* SrZnO2 (Pnma): r2SCAN calculated band gap 2.8 eV [experimental value: SrZnO2 (Pnma): band gap = 3.95 eV (nanostructure, optical absorption edge)]
* SnSi2O6 (C2), -1.2% biaxial strain in the (100) plane: SevenNet-l3i5 (machine-learned potential) volume 15 Å³/atom
* HfPbSc2O6 (Pmn2_1): PBE calculated smallest direct gap 3.146 eV
* Hg3PbSeTe3 (P4/mmm), at 6 GPa: PBEsol change in volume -8.418 %
* wurtzite HgSe (P6_3mc): LDA formation energy -0.2 eV/atom [experimental value: HgSe (α, F-43m): formation enthalpy = -60 kJ/mol (298.15 K, third-law evaluation, gas flow vapour pressure)]
* CuAl (R-3m), +0.5% uniaxial strain along [0001]: PET-OMAD-S (machine-learned potential) energy relative to the unstrained cell 0.327 meV/atom, uniaxial stress, positive in tension 1.576 GPa
* GaTe, sheet: r2SCAN ionization potential 5.5 eV
* ZrHf3O8 (Pmm2), +2.4% biaxial strain in the (100) plane, other dimensions held: PBE calculated band gap 4.3 eV
* GeGa2Te4 (I-4m2): SCAN density of states within about 0.2 eV of the Fermi level 0.544 states/eV per atom
* MoWO6 (P4mm): PBE (remark: without LO-TO splitting) highest zone-center phonon 986 cm-1
* GeC2O6 (C222): MACE-MPA-0 (machine-learned potential) volume 11 Å³/atom
* CaZnTe2 (R-3m): PBEsol density 5.566 g/cm³, mean distance to the nearest neighbour 2.938 Å, lattice constant a 4.208 Å, lattice constant c 21.05 Å, mean distance from the Ca site to its 6 nearest neighbours 3.129 Å